Calculated properties

ordered Cd₀.₂Zn₀.₈S (R3m, No. 160), under biaxial strain of -2.4% in the (10-10) plane by DFT-PBE → calculated band gap 1.76 eV; vs observed: Cd0.2Zn0.8S (alloy, F-43m): band gap = 3.25 eV (film, 190 nm, optical absorption)
HAlO2 (Pnnm) by r²SCAN+D3(BJ) (remark: doubtful: it includes the strain energy of another functional's geometry) → energy relative to the Pnma structure 32.45 meV/atom
ordered Ge₀.₅Si₀.₅O₂ (P-42₁m, No. 113) by TPSS → volume 8.8 Å³/atom
TiRuIrAl (P4mm, No. 99) by DFT-PBEsol (remark: without LO-TO splitting) → highest zone-center phonon frequency 416 cm-1
nickel(II) bromide, 2D slab by rSCAN → electron affinity 4.76 eV
NiCu4Zn5 (P4/mmm), +1.6% biaxial strain in the (001) plane, other dimensions held by DFT-PBE (remark: doubtful) → energy relative to the unstrained cell 4.529 meV/atom
Ta₅CrC₃N₃ (Imm2, No. 44) by DFT-PBEsol → volume 11.3 Å³/atom
cubic CaNbO₃ by DFT (r2SCAN) → density of states within about 0.2 eV of the Fermi level 0.232 states/eV per atom